We ran r2SCAN on Fr₃La(PO₄)₂ [P-3m1, No. 164] and found that its computed lowest direct bandgap is 5.05 eV, its computed E_g^SOC is 4.98 eV and its computed smallest same-k valence-to-conduction gap with SOC is 5.04 eV.

When IrAsS [Pca2₁, No. 29] is calculated with HSE06, the computed lowest direct bandgap is 3.06 eV, the computed E_g^SOC is 2.21 eV and the computed smallest same-k valence-to-conduction gap with SOC is 2.99 eV.

We ran HSE06 on CsZnInAs₂ [C2/m, No. 12] and found that its computed lowest direct bandgap is 1.22 eV and its computed E_g^SOC is 1.12 eV.

We ran HSE06 on K₂UGeS₄ [P2/m, No. 10] and found that its computed lowest direct bandgap is 2.40 eV.

When BiZnCrO₅ [P2₁/c, No. 14] is calculated with HSE06, the computed lowest direct bandgap is 2.10 eV and the computed E_g^SOC is 1.98 eV.

We ran GW (G0W0 from r²SCAN) on Ca₄SnSe₅ [C2/m, No. 12] and found that its computed lowest direct bandgap is 3.37 eV, its quasiparticle residue at the top of the valence band is 0.78, its Z factor at the conduction band edge is 0.80, its computed E_g^SOC is 3.21 eV and its computed smallest same-k valence-to-conduction gap with SOC is 3.31 eV. When Sn0.2Ca0.8Se (alloy, Fm-3m) is measured, the band gap is 2.0 eV (film).

We ran r²SCAN+rVV10 on Cs₃Y₂USe₆ [C2/m, No. 12] and found that its computed lowest direct bandgap is 0.23 eV and its computed E_g^SOC is 0.10 eV.

We ran HSE06 on RbK(BH₄)₂ [R-3m, No. 166] and found that its computed lowest direct bandgap is 7.61 eV and its computed E_g^SOC is 7.36 eV.

We ran HSE06 on Na₃In₃TeS₈ [R-3m, No. 166] and found that its computed lowest direct bandgap is 2.35 eV, its computed E_g^SOC is 1.87 eV and its computed smallest same-k valence-to-conduction gap with SOC is 2.29 eV.

We ran HSE06 on Ag(O2)2F [C2/m] and found that its computed lowest direct bandgap is 2.49 eV.

We ran HSE06 on HoBr2Cl [C2/m] (remark: 4f levels left out) and found that its computed lowest direct bandgap is 5.12 eV.

We ran HSE06 on C₃H₁₅Cl₃MnNO₃P [P2₁, No. 4] and found that its computed lowest direct bandgap is 5.36 eV.